Calculated properties

We ran SevenNet-0 (machine-learned potential) on Ru7Rh3 (P-6m2) and found that its V/N is 14.1 A^3/atom.
When Au2Cu (P-3m1) (biaxial ε∥ = +0.75%, (0001) plane) is calculated with PBE, the a is 2.915 angstrom, the c is 6.641 angstrom, the D_calc is 15.54 g/cc, the mean nearest-neighbour distance is 2.681 angstrom, the minimum first-shell coordination distance d_min of Au is 2.681 angstrom and the largest Au–ligand distance in the first coordination shell is 2.987 angstrom.
When Ge2Bi2STe4 (R3m) is calculated with vdW-DF-C09, the electron effective mass m* is 0.20 m_e.
We ran PBEsol on BaFe2PAs (I4mm) (+2.4% [110] uniaxial strain) and found that its DOS near EF (about ±0.2 eV) is 0.545 states/eV per atom, its energy difference ΔE with respect to the unstrained lattice is 5.055 meV per atom and its σ (uniaxial, tension positive) is 3.794 GPa.
When HfPd5 (F-43m) is calculated with PET-OMat-S (machine-learned potential), the softest optical mode frequency at q = 0 (negative if unstable) is -55.05 cm^-1.
We ran LDA on NaKTaNbO6 (R3) and found that its V/N is 12.1 A^3/atom.
When Pt (Fm-3m) (-0.5% biaxial strain in the (001) plane) is calculated with PBE, the calculated energy gap is 0.00 eV. When unstrained Pt (Fm-3m) is measured, the band gap is 0 eV (a metal, no gap).
We ran PBE on tantalum phosphide (P6_3/mmc) (under 5 GPa pressure) and found that its DOS near EF (about ±0.2 eV) is 0.342 states/eV per atom and its average vF is 3.869 10⁵ m/s.